compound & symmetry & system & theory & remark & atomic volume [A^3/atom] & experiment \\
\hline
pyrochlore Lu2V2O7 & - & - & DFT-r2SCAN & - & 11.1 & - \\
HfSnO4 & No. 115 & at 6 gigapascals & MS2 & - & 10.9 & - \\
Cs3Ag2I & No. 123 & - & DFT-HSE06 & - & 49.0 & - \\
Ne & Im-3m & - & rVV10 & doubtful: two programs disagree under rVV10 & 16.9 & - \\
Ag2O (silver(I) oxide) & No. 74 & - & AM05 & - & 15.9 & Ag2O (Pn-3m): volume = 17.98 Å³/atom (diffraction) \\
IrRuZnGa & No. 216 & (110) plane strained biaxially by -2% & DFT-PBEsol & - & 13.1 & - \\
In2Se (indium(I) selenide) & No. 42 & - & DFT (LDA) & - & 26.0 & - \\
SnClI & No. 62 & - & vdW-DF2 & - & 36.6 & - \\